Computed values

r2SCAN+rVV10 gives indium(I) sulfide in P-3m1 a cell volume per atom of 25 Å³/atom.
DFT-HSE06 predicts that GeSeS in Pm has a calculated min. direct gap of 1.30 eV.
DFT-r2SCAN predicts that Sn2Mg3P4Te in P1 has a density of 3.52 g/cc, an energy above the lowest-energy combination of other phases of 47 meV per atom and a cohesion energy of 3.24 eV atom⁻¹.
DFT-r2SCAN gives ZnBaPH in P4/nmm a density of 4.82 g/cc, an energy above the lowest-energy combination of other phases of 60 meV per atom and a cohesion energy of 3.09 eV atom⁻¹.
r2SCAN+U linear response predicts that CoRbO2 in I-42d (transition: Néel) has a mean-field Néel temperature T_N from linear-response theory of 1105 K, a Curie-Weiss temperature from linear response of -1041 K, a magnon band width W_mag (linear-response method) of 165 meV and a spin-wave velocity (linear response) of 50.4 km s⁻¹.
DFT-r2SCAN predicts that magnesium indium selenide in R-3m has a total magnetic moment per atom of 0.0 μ_B/atom.
DFT-r2SCAN gives Mn5P3N8 in P1 a largest atom-resolved magnetic moment of 3.87 μB and a J_s of 0.00 T.
r2SCAN+U predicts that ScCoSrO5 in C2/c has a total magnetic moment per atom of 0.5 μ_B/atom.
DFT-r2SCAN predicts that YIrGa in P-62m (no spin) has a ΔH_f of -0.9 eV atom⁻¹.
DFT-HSE06 predicts that KMgInSb2 in P3m1 has a calculated min. direct gap of 0.23 eV.
In experiments on LaCoO3 (R-3c), the formation enthalpy is -1232 kJ/mol (powder, 298.15 K, acid solution calorimetry). DFT-PBEsol predicts that rhombohedral perovskite lanthanum cobaltite has a ΔH_f of -2.3 eV atom⁻¹.
HSEsol predicts that CsTlCa2Br6 in Fm-3m has a total magnetic moment per atom of 0.0 μ_B/atom.